DFT results

RbRhTe2 (space group P63/mmc, hexagonal) / r2SCAN+rVV10 / volume per atom: 29.2 Å^3/atom
Cd2Au2O7 (space group Fd-3m, cubic) / HSE06 / volume per atom: 12.0 Å^3/atom
ZrSn2O6 (space group C2/m, monoclinic) / r2SCAN / volume per atom: 13.1 Å^3/atom
Ge3Te2S6 (space group Cccm, orthorhombic) / r2SCAN+rVV10 / volume per atom: 28.5 Å^3/atom
MgZn2As2 (space group Ibca, orthorhombic) / r2SCAN / volume per atom: 21.2 Å^3/atom
AuGaTe2 (space group Ibam, orthorhombic) / r2SCAN / volume per atom: 30.5 Å^3/atom
HfOSe (space group P213, cubic) / rev-vdW-DF2 / volume per atom: 16.3 Å^3/atom
Hf2BeC2 (space group R3m, rhombohedral) / r2SCAN / volume per atom: 11.1 Å^3/atom
LaCd9Zn2 (space group I41/amd, tetragonal) / r2SCAN / volume per atom: 21.3 Å^3/atom
Sr4Sn2Se9 (space group Pbam, orthorhombic) / r2SCAN+rVV10 / volume per atom: 27.7 Å^3/atom; vs observed: volume = 27.64 Å³/atom (293 K, diffraction)
Cs3VTe4 (space group Pnma, orthorhombic) / r2SCAN+rVV10 / volume per atom: 44.0 Å^3/atom
BaLaScZrO6 (space group P21/m) / LDA / volume per atom: 13.5 Å^3/atom
LiSbO2 (space group Pbcn, orthorhombic) / r2SCAN+rVV10 / volume per atom: 14.9 Å^3/atom
Sn3Te2Se (space group Cmc21) / r2SCAN+rVV10 / volume per atom: 30.7 Å^3/atom
BeB2S4 (space group P42/m, tetragonal) / r2SCAN / volume per atom: 24.0 Å^3/atom
rhombohedral perovskite LaGaO3 / r2SCAN / volume per atom: 11.8 Å^3/atom; vs observed: volume = 11.91 Å³/atom (diffraction)
Mg3Nb6O11 (space group P-3m1, trigonal) / r2SCAN / volume per atom: 11.8 Å^3/atom; vs observed: volume = 11.80 Å³/atom (diffraction)
Li3Sb (space group Fm-3m, cubic) / r2SCAN / volume per atom: 17.6 Å^3/atom; vs observed: volume = 17.64 Å³/atom (diffraction)
HfB2O5 (space group Pmn21) / r2SCAN / volume per atom: 9.2 Å^3/atom
Mn3FeGe2 (space group Ibam, orthorhombic) / r2SCAN / volume per atom: 14.6 Å^3/atom
Ag3TaTe4 (space group P-43m) / r2SCAN+rVV10 / volume per atom: 32.2 Å^3/atom
RbScF3 (space group R-3m) / r2SCAN / volume per atom: 16.1 Å^3/atom
Nb2O3 (space group C2/c, monoclinic) / r2SCAN / volume per atom: 11.3 Å^3/atom
Sc5CN4 (space group I4/m, tetragonal) / r2SCAN / volume per atom: 11.7 Å^3/atom
β-V2N (space group P-31m) / r2SCAN / volume per atom: 10.3 Å^3/atom
LaAgHf2N4 (space group P-3m1, trigonal) / r2SCAN / volume per atom: 14.7 Å^3/atom
MgNiSc6O12 (space group R-3) / r2SCAN / volume per atom: 11.3 Å^3/atom
KMn2As2 (space group I4/mmm, tetragonal) / r2SCAN / volume per atom: 22.7 Å^3/atom
Cs3SrBiZrTe3 (space group P21/c) / r2SCAN / volume per atom: 48.4 Å^3/atom
HfTi5O6 (space group P-62m) / r2SCAN / volume per atom: 10.6 Å^3/atom
Zn4In2Te5 (space group I41/amd, tetragonal) / r2SCAN+rVV10 / volume per atom: 30.4 Å^3/atom
ScHfIrPtSb2 (space group Pmm2, orthorhombic) / r2SCAN+rVV10 / volume per atom: 20.9 Å^3/atom